Computed values

BP in P6<sub>3</sub>/mmc, hexagonal, -1.5% biaxial strain in the (0001) plane / rev-vdW-DF2 / V/N: 16.7 Å^3/atom [lab value: unstrained BP (F-43m): volume 11.77 Å³/atom (diffraction)]
Ge<sub>5</sub>C<sub>7</sub> in Cm, monoclinic, -1.2% biaxial strain in the (001) plane / DFT (PBEsol) / V/N: 11.0 Å^3/atom
Ag<sub>4</sub>Cd<sub>2</sub>SiGeS<sub>8</sub> in Pm, monoclinic, -1% biaxial strain in the (001) plane / DFT (PBEsol) / V/N: 21.7 Å^3/atom
PbNiBiF in P4/nmm, tetragonal, +0.75% uniaxial strain along [001] / PET-OMAD-S (machine-learned potential) / V/N: 20.1 Å^3/atom